YNbO4 (I-4m2), +2.4% biaxial strain in the (100) plane by DFT-PBEsol -> unit cell dimension c 11.20 Å, theoretical density 4.538 g/cm^3, average nearest-neighbour interatomic distance 2.019 Å, shortest Y–neighbor distance in the first coordination shell 2.155 Å, maximum distance from Y to its first-shell neighbors 2.182 Å, perpendicular strain ε⊥ along the (100) normal -1.604 %; vs lab value: unstrained YNbO4 (C2/c): density = 5.52 g/cm³
MnGeSe3 (R3) by DFT-r2SCAN (remark: not the ground state) -> average DOS within approximately ±0.2 eV of the Fermi level 0.646 states/eV per atom, largest local magnetic moment (spin contribution) 3.771 μ_B
titanium(IV) oxide(B), -0.75% biaxial strain in the (100) plane by rigid-ion Morse (force field) (remark: doubtful: it relaxed to a cell whose proportions differ from the given one's by over 8%) -> average volume per atom 12.2 Å³/atom; vs lab value: unstrained TiO2 (P42/mnm): volume = 10.41 Å³/atom (diffraction)
AgSb2Sn2 (P-3m1, #164), at 2 GPa by DFT-PBEsol -> average volume per atom 23.7 Å³/atom
Al3AsP2 (P3m1, #156), -3.6% uniaxial strain along [0001] by GW (G0W0 from LDA) -> computed bandgap 1.90 eV
trimagnesium diantimonide (P-3m1, #164), -2.25% biaxial strain in the (0001) plane by DFT-r2SCAN -> softest optical mode frequency at q = 0 (negative if unstable) 81.84 cm⁻¹
ordered W0.5Mo0.5O3 (P4cc, #103) by DFT-PBE (remark: doubtful: it includes the strain energy of another functional's geometry) -> enthalpy of formation -2.03 eV atom⁻¹
FeMnNiPt (Cmmm, #65), at 4.5 GPa by DFT (LDA) -> average volume per atom 11.4 Å³/atom
ordered Ge0.25Si0.75O2 (Cmmm, #65) by DFT-PBEsol -> low-frequency dielectric constant 11.5
t-hafnium dioxide, +1% uniaxial strain along [001] by HSE06@PBE -> computed bandgap 6.43 eV; vs lab value: unstrained HfO2 (phase not stated): band gap = 5.6 eV
Al3B3N5P (P3m1, #156) by DFT-r2SCAN -> average DOS within approximately ±0.4 eV of the Fermi level 0.064 states/eV per atom
W2NbCN2 (Pm) by DFT-r2SCAN -> length of lattice vector a 5.112 Å, lattice parameter b 2.873 Å, unit cell dimension c 5.238 Å, theoretical density 12.37 g/cm^3, average nearest-neighbour interatomic distance 2.047 Å
BiSb3Se2Te4 (R3m, #160) by r2SCAN+rVV10 (remark: doubtful: it includes the strain energy of another functional's geometry) -> enthalpy of formation -0.21 eV atom⁻¹
CuPt-ordered In0.5Ga0.5P (R3m, #160), +1.5% biaxial strain in the (0001) plane by DFT-PBEsol -> length of lattice vector a 4.059 Å, unit cell dimension c 19.52 Å, theoretical density 4.408 g/cm^3, average nearest-neighbour interatomic distance 2.415 Å, shortest In–neighbor distance in the first coordination shell 2.513 Å, maximum distance from In to its first-shell neighbors 2.546 Å
ordered Sc0.25Ga0.25Al0.5N (P-42m, #111), -1.6% biaxial strain in the (001) plane by B3LYP -> computed direct band gap 5.286 eV
CdMnTe2 (Cm, #8) by HSE03 -> largest local magnetic moment (spin contribution) 4.417 μ_B